Q: What does revTPSS give for M'-yttrium orthotantalate (space group P2/c)?
A: The formation energy is -3.28 eV atom⁻¹.
Experimentally, it has a formation enthalpy of -2067 kJ/mol (M' monoclinic, powder, 298 K, oxide melt solution calorimetry with literature oxide enthalpies).

Task: estimate the MS2 result for Ge3 Sc5 (space group P6$_{3}$/mcm).
Answer: formation energy -0.88 eV atom⁻¹

Task: estimate the HLE17 result for tetragonal bismuthyl bromide (space group P4/nmm) (structure from r2SCAN with the rVV10 vdW correction).
Answer: computed band gap E$_{g}$ 2.91 eV
When it is measured, the band gap is 2.87 eV.

Q: What does revPBE give for strontiofluorite (strontium difluoride)?
A: The incompressibility is 57 GPa.
When SrF2 (Fm-3m) is measured, the bulk modulus is 71.37 GPa (298 K, ultrasonic pulse superposition).